Calculated properties

According to r2SCAN+rVV10, rhombohedral antimony triiodide (remark: doubtful: it includes the strain energy of another functional's geometry) has an energy of formation of -0.66 eV/atom. Experimentally, it has a formation enthalpy of -100.4 kJ/mol (hexagonal, 298 K). At the GGA-PBE level, bismuth antimonide (BiSb) (F-43m) shows a density of states within about 0.2 eV of the Fermi level of 0.510 states/eV per atom and a mean Fermi velocity of 5.608 10⁵ m/s. At the GGA-PBEsol level, L12 Ni3Ge (Pm-3m) shows a computed band gap of 0.00 eV. At the rSCAN level, Cs5Cl3Br2 (Cmmm) ([010] axis strained uniaxially by +2%) shows a computed smallest direct gap of 5.395 eV. According to MACE-MPA-0 (machine-learned potential), GaVS4 (Cmmm) (at 12 GPa) has a volume of 16.6 Å³/atom. According to GGA-PBEsol, PdCoOS (R3m) (+1.2% uniaxial strain along [0001]) has an energy relative to the unstrained cell of 2.223 meV/atom and a uniaxial stress, positive in tension of 4.604 GPa. According to GGA-PBEsol, CdZnSe2 (P-4m2) has a lattice constant a of 4.124 Å, a lattice constant c of 5.920 Å, a density of 5.535 g/cm³ and a mean distance to the nearest neighbour of 2.500 Å. According to PBE+D3(BJ), Se (P3121) (+1.5% biaxial strain in the (0001) plane) has a lattice constant a of 4.122 Å, a lattice constant c of 5.093 Å, a density of 5.249 g/cm³, a mean distance to the nearest neighbour of 2.437 Å, a shortest distance from Se to its first shell of neighbours of 2.437 Å and a longest distance from Se to its first shell of neighbours of 2.437 Å. In experiments on unstrained Se (grey, hexagonal (A8), P3121), a = 4.364, c = 4.959 Å (293 K). In experiments on unstrained Se (hexagonal (metallic), P3121), the density is 4.79 g/cm³. At the HSE06@PBE level, a 2D sheet of molybdenum disulfide (MoS2) (uniaxially strained in-plane by +0.8%, normal to a shortest lattice vector) shows an ionization energy of 6.09 eV. According to SevenNet-l3i5 (machine-learned potential), Cr3GaB4 (Pmmm) ((001) plane strained biaxially by +2.4%) has an energy relative to the unstrained cell of 10.69 meV/atom and a mean in-plane stress, positive in tension of 7.967 GPa. According to PET-OMat-S (machine-learned potential), Ti2N2O (Cmc21) ([100] axis strained uniaxially by -1%) has a volume of 16.5 Å³/atom. At the mBJ level, Mg3CdZn2S6 (Pm) shows a hole mass (harmonic mean over directions) of 0.848 m_e. At the r²SCAN level, Ti2Pt2AlP (R3m) shows a volume of 17.2 Å³/atom. At the GGA-PBE level, La2GaInO6 (R-3) (remark: doubtful) shows a hole mass (harmonic mean over directions) of 1.656 m_e. According to GGA-PBEsol, Pd4Ni3 (R-3m) (nonmagnetic calculation) has a volume of 12.9 Å³/atom. According to MS2, zinc-blende SiGe (F-43m) (remark: doubtful: it includes the strain energy of another functional's geometry) has an energy of formation of 0.04 eV/atom. According to GGA-PBEsol, LaLuAl2O6 (I-42m) (+2% biaxial strain in the (001) plane, other dimensions held) has a mean electron mass of 0.77 m_e. At the PBEsol+SOC level, HgZn3S3Se (P3m1) shows a computed band gap of 0.79 eV. At the GGA-PBE level, B2 CoFe (Pm-3m) (remark: without LO-TO splitting) shows a top optical phonon of 240 cm-1. At the LDA level, PbCd2I6 (R3m) shows an energy of formation of -1.02 eV/atom. According to LDA, ScInGa2O6 (Cm) (remark: doubtful: it includes the strain energy of another functional's geometry) has an energy of formation of -2.46 eV/atom. According to GGA-PBEsol, Ni6Ge2P (P-62m) ((0001) plane strained biaxially by -1%) has a lattice constant a of 6.039 Å, a lattice constant c of 3.228 Å, a density of 8.608 g/cm³, a mean distance to the nearest neighbour of 2.272 Å, a shortest distance from P to its first shell of neighbours of 2.211 Å and a longest distance from P to its first shell of neighbours of 2.330 Å. At the GGA-PBEsol level, Cs2Nb2I3Br3 (Amm2) shows a computed band gap of 0.69 eV. At the PET-OMat-S (machine-learned potential) level, tungsten trioxide (WO3) (Pbca) ([001] axis strained uniaxially by +2%) (remark: doubtful) shows a volume of 14.5 Å³/atom. In experiments on unstrained WO3 (P21/c), the volume is 13.22 Å³/atom (diffraction). According to GGA-PBEsol, rock-salt BaS (Fm-3m) (on the lattice of BaSe) has a mean electronic relative permittivity of 4.814, a long-wavelength refractive index (mean over directions) of 2.194 and a birefringence (extraordinary less ordinary index) of 0.000. Experiment gives unstrained BaS (B1, rock salt, Fm-3m) a refractive index of 2.155 (at 589 nm). Experiment gives unstrained BaS (rock-salt, Fm-3m) an electronic permittivity of 4.64. According to GGA-PBEsol, tetragonal Ba122 (remark: doubtful) has a density of states within about 0.2 eV of the Fermi level of 0.672 states/eV per atom. At the PBEsol+D3(BJ) level, beta-silicon carbide shows a computed smallest direct gap of 4.464 eV. Experiment gives it a smallest direct gap of 5.8 eV (3C, X5v-X1c critical point transition, assigned with band calculation, reflectivity). At the HSE level, a 2D sheet of PbP shows an ionization energy of 5.62 eV. At the GGA-PBEsol level, NaVO2 (C2/m) shows a volume of 10.0 Å³/atom. According to GGA-PBEsol, Hg-1223 (HgBa2Ca2Cu3O8) ((100) plane strained biaxially by -0.75%) has a volume of 14.6 Å³/atom. At the rev-vdW-DF2 level, PbSnAsF (Amm2) shows a computed band gap of 0.00 eV. At the r2SCAN+D3(BJ) level, InAg3O2 (Cmme) (at 2 GPa) shows a density of states within about 0.4 eV of the Fermi level of 0.132 states/eV per atom.